{"compound": "ordered FeSi₀.₇₅Ge₁.₂₅", "space_group": "C2", "method": "HSE", "mh* (harmonic average over directions) [m₀]": 0.226, "mixing energy relative to FeGe₂ and FeSi₂ in the P42/mnm structure [meV atom⁻¹]": 17.15}
{"compound": "Cd₂ZnHg₃S₃Se₃", "space_group": "Cm", "method": "r²SCAN", "mh* (harmonic average over directions) [m₀]": 0.124, "mixing energy relative to Cd₂Hg₄S₃Se₃ and Cd₂Zn₄S₃Se₃ in the Cm structure [meV atom⁻¹]": 12.59}
{"compound": "Tl₂HfSe₃", "space_group": "P2₁/m", "system": "two-dimensional (2D) nanosheet, 2L", "method": "r²SCAN", "mh* (harmonic average over directions) [m₀]": 0.430}
{"compound": "Cs2Pb2STe2", "space_group": "C2/m", "method": "r²SCAN", "mh* (harmonic average over directions) [m₀]": 1.210}
{"compound": "CaLa2ThN4", "space_group": "I4/mmm", "method": "r2SCAN+D4", "mh* (harmonic average over directions) [m₀]": 0.608}
{"compound": "Sr2ZnPAs", "space_group": "P21/m", "method": "r²SCAN", "mh* (harmonic average over directions) [m₀]": 0.221}
{"compound": "Pb₂SnSTe₂", "space_group": "P3m1", "method": "r²SCAN", "remark": "doubtful", "mh* (harmonic average over directions) [m₀]": 0.182}
{"compound": "Rb₂SrCr₂O₈", "space_group": "R3̄m", "method": "SOGGA", "remark": "doubtful", "mh* (harmonic average over directions) [m₀]": 2.710}
{"compound": "LaLuO₃", "space_group": "P6₃/mmc", "method": "GGA-PBEsol", "mh* (harmonic average over directions) [m₀]": 2.578, "polycrystalline shear modulus in the Voigt-Reuss-Hill approximation [GPa]": 60.18, "E_Hill [GPa]": 157.8, "stiffness matrix element C11 [GPa]": 230.0, "stiffness matrix element C12 [GPa]": 123.5}
{"compound": "Zn3STeSe", "space_group": "Cc", "method": "GGA-PBEsol", "mh* (harmonic average over directions) [m₀]": 0.265, "mixing energy relative to Zn₃SSe₂ and Zn₃STe₂ in the Cc structure [meV atom⁻¹]": 7.522}
{"compound": "Ge₂HfTiO₆", "space_group": "R3m", "method": "TM", "mh* (harmonic average over directions) [m₀]": 1.586}
{"compound": "CaSn₂Te₃", "space_group": "P3̄m1", "method": "r2SCAN+rVV10", "mh* (harmonic average over directions) [m₀]": 0.117}
{"compound": "Li₂PdBr₆", "space_group": "P3̄1m", "method": "r2SCAN+D3(BJ)", "mh* (harmonic average over directions) [m₀]": 2.087}
{"compound": "CsAlTe₂", "space_group": "C2/c", "method": "r²SCAN", "mh* (harmonic average over directions) [m₀]": 0.980}
{"compound": "AuAlS₂", "space_group": "P2/c", "method": "r²SCAN", "mh* (harmonic average over directions) [m₀]": 0.379}
{"compound": "tetragonal SrMoO₄", "method": "GGA-PBEsol", "mh* (harmonic average over directions) [m₀]": 2.483, "polycrystalline shear modulus in the Voigt-Reuss-Hill approximation [GPa]": 33.95, "E_Hill [GPa]": 88.03, "stiffness matrix element C11 [GPa]": 120.2, "stiffness matrix element C12 [GPa]": 61.37, "stiffness matrix element C13 [GPa]": 46.42, "measured": "shear modulus = 36.37 GPa (298 K, Hill average from single-crystal elastic constants, ultrasonic pulse), Young's modulus = 87 GPa, C11 = 115.46 GPa (single crystal), C12 = 59.85 GPa (single crystal), C13 = 48 GPa (ultrasound velocities)"}
{"compound": "MgZn₃SeTe₃", "space_group": "Pmm2", "method": "HSEsol", "remark": "doubtful", "mh* (harmonic average over directions) [m₀]": 0.405}
{"compound": "Sn₂O₃", "space_group": "C2/m", "system": "two-dimensional (2D) nanosheet, 1L", "method": "r2SCAN+D3(BJ)", "mh* (harmonic average over directions) [m₀]": 0.952}
{"compound": "VFe₄AlSi₂", "space_group": "R3̄m", "method": "MVS", "remark": "doubtful: the gap is so narrow that the bands may be inverted", "mh* (harmonic average over directions) [m₀]": 0.280}
{"compound": "AsSe₂", "space_group": "C2/m", "system": "two-dimensional (2D) nanosheet, 2L", "method": "rVV10", "mh* (harmonic average over directions) [m₀]": 0.303}
{"compound": "GeBi₂S₄", "space_group": "R3̄m", "system": "two-dimensional (2D) nanosheet, 2L", "method": "rVV10", "mh* (harmonic average over directions) [m₀]": 0.516}
{"compound": "Pb₃Sc₄O₉", "space_group": "R3̄m", "method": "DFT-LDA", "mh* (harmonic average over directions) [m₀]": 1.711}
{"compound": "P2WO8", "space_group": "P-3m1", "method": "HSE", "remark": "doubtful", "mh* (harmonic average over directions) [m₀]": 5.969}
{"compound": "PbSnTe₂", "space_group": "Amm2", "system": "two-dimensional (2D) nanosheet, 1L", "method": "r2SCAN+rVV10", "mh* (harmonic average over directions) [m₀]": 0.094}
{"compound": "MoW₃Os₂Te₈", "space_group": "P1", "method": "r²SCAN", "mh* (harmonic average over directions) [m₀]": 0.601, "mixing energy relative to Mo₂OsTe₄ and W₂OsTe₄ in the P1̄ structure [meV atom⁻¹]": -1.339}
{"compound": "UO2F2", "space_group": "R-3m", "system": "sheet, 1 layer", "method": "r2SCAN+rVV10+SOC", "mh* (harmonic average over directions) [m₀]": 3.365}
{"compound": "Th₂S₂SeH₂", "space_group": "R3̄m", "method": "DFT-LDA", "remark": "doubtful", "mh* (harmonic average over directions) [m₀]": 1.083}
{"compound": "CsTlO₂", "space_group": "R3̄m", "method": "WC", "remark": "doubtful", "mh* (harmonic average over directions) [m₀]": 1.111}
{"compound": "2H-MoSSe", "space_group": "P6₃mc", "system": "two-dimensional (2D) nanosheet, 1L", "method": "SCAN", "remark": "doubtful", "mh* (harmonic average over directions) [m₀]": 0.598}
{"compound": "HgTeCl", "space_group": "P1̄", "method": "r2SCAN+D3(BJ)", "mh* (harmonic average over directions) [m₀]": 0.297}
{"compound": "InSiTe3", "space_group": "P-31m", "system": "sheet, 2 layers", "method": "rev-vdW-DF2", "mh* (harmonic average over directions) [m₀]": 0.303}
{"compound": "SrSiF", "space_group": "C2/m", "method": "GGA-PBEsol", "mh* (harmonic average over directions) [m₀]": 1.131}